Simulation summary

Task: estimate the DFT (r2SCAN) result for Ti8O13 in R-3, no. 148.
Answer: compression modulus 179 GPa

Q: What does DFT (r2SCAN) give for AuInO2 in P63/mmc, no. 194?
A: The compression modulus is 140 GPa.

Q: What does DFT (r2SCAN) give for Hf8C3N4 in C2/m, no. 12?
A: The compression modulus is 246 GPa.

Task: estimate the DFT (r2SCAN) result for Pd6Tl2B in P4/mmm, no. 123.
Answer: compression modulus 143 GPa

Q: What does DFT (r2SCAN) give for HfSnF6 in Fm-3m, no. 225?
A: The compression modulus is 55 GPa.

Q: What does DFT (r2SCAN) give for EuTi2Bi2O in P4/mmm?
A: The compression modulus is 70 GPa.

Q: What does DFT (r2SCAN) give for CoPt3O6 in Cmmm, no. 65?
A: The compression modulus is 222 GPa.

Task: estimate the r2SCAN+U result for franklinite (zinc ferrite).
Answer: compression modulus 184 GPa
In experiments on it, the bulk modulus is 182.4 GPa (from ultrasonic elastic constants of Li et al.).

Task: estimate the DFT (r2SCAN) result for CoBe3 in Fm-3m, no. 225.
Answer: compression modulus 155 GPa

Q: What does DFT (r2SCAN) give for CaGdO2 in R-3m, no. 166?
A: The compression modulus is 135 GPa.

Task: estimate the DFT (r2SCAN) result for Mo15Se19 in P63/m, no. 176.
Answer: compression modulus 36 GPa

Task: estimate the r2SCAN+U result for BaMnGaF7 in C2/c, no. 15.
Answer: compression modulus 71 GPa